[r²SCAN] SrC2 in P2/c: elastic shear modulus = 23 GPa, E = 61 GPa
[r²SCAN] TiMnFeAl in F-43m, (331) surface: surface energy per unit area = 2.09 J m-2
[r2SCAN+rVV10] (01-12) trigonal GeAt2 surface in No. 164: surface energy per unit area = 0.22 J m-2
[HSE] trigonal RbKZrCl3F3 in No. 147: computed band gap = 6.12 eV
[r2SCAN+rVV10] NiSn2Te3 in P-3m1: E_form = -0.15 eV per atom
[r2SCAN+rVV10] monoclinic FePdSnGeS4 in No. 7: volume = 17.7 A^3/atom
[r2SCAN+rVV10] triclinic SiP2N4S in No. 2: volume = 13.8 A^3/atom
[r2SCAN+rVV10] triclinic ZnSeF6 in No. 2: computed band gap = 4.33 eV
[rev-vdW-DF2] BeF2 in Pbcm: volume = 10.7 A^3/atom [observed: BeF2 (P6222): volume = 12.43 Å³/atom (diffraction)]
[r²SCAN] monoclinic HfSi2O6 in No. 15: magnetic moment per atom = 0.00 μ_B/atom
[r2SCAN+U+rVV10] orthorhombic MnFeO2(OH) in No. 33: volume = 10.0 A^3/atom
[r²SCAN] Li4Fe3CoAs4 in P-42m: maximum on-site magnetic moment = 2.81 μB, μ0M = 0.06 T